First-principles data

With HSE06, we obtain for ZrSi2C3 (Imm2) (-2.4% biaxial strain parallel to (100)) a volume of 12 Å³ per atom.
Calculations on GaAuS2 (R-3m) with r2SCAN yield a volume of 20 Å³ per atom.
Calculations on MoNb2Ta4 (Cmmm) with HSE06 yield a volume of 18 Å³ per atom.
With HSE06, we obtain for VNb8 (I4/mmm) a volume of 17 Å³ per atom.
With N12, we obtain for Ga2BN2P (Imm2) (+2% uniaxial strain along [001]) a volume of 11 Å³ per atom.
Calculations on AlB2-type YSi2 with LDA yield a volume of 18 Å³ per atom. Experiment gives it a volume of 17.53 Å³/atom (diffraction).
With SevenNet-0 (machine-learned potential), we obtain for ZnRhIr2 (I-4m2) a volume of 14 Å³ per atom.
With r2SCAN, we obtain for Li5Cl4F (R-3m) a volume of 15 Å³ per atom.
With PBEsol, we obtain for Sc6In3P2N (C2/m) a volume of 20 Å³ per atom.
With r2SCAN, we obtain for HgAcO6I (P312) (+3% biaxial strain parallel to (0001)) a volume of 16 Å³ per atom.
Calculations on Al2AgNaS4 (I-4) (+2% biaxial strain parallel to (001)) with HSE06 yield a volume of 22 Å³ per atom.
With PET-OMAD-S (machine-learned potential), we obtain for Hf4CN (Cmmm) a volume of 16 Å³ per atom.
With PBEsol, we obtain for GaNiV (I4mm) a volume of 12 Å³ per atom.
With PET-MAD-S 1.6 (machine-learned potential), we obtain for gamma-TiAl (P4/mmm) (-1% uniaxial strain along [001]) a volume of 16 Å³ per atom.
Calculations on I4Br3F (Imm2) with r2SCAN+D3(BJ) yield a volume of 36 Å³ per atom.
With r2SCAN+rVV10, we obtain for kesterite SnZnCu2Se4 (I-4) a volume of 23 Å³ per atom. As measured, SnZnCu2Se4 (I-42m) has a volume of 22.93 Å³/atom (diffraction).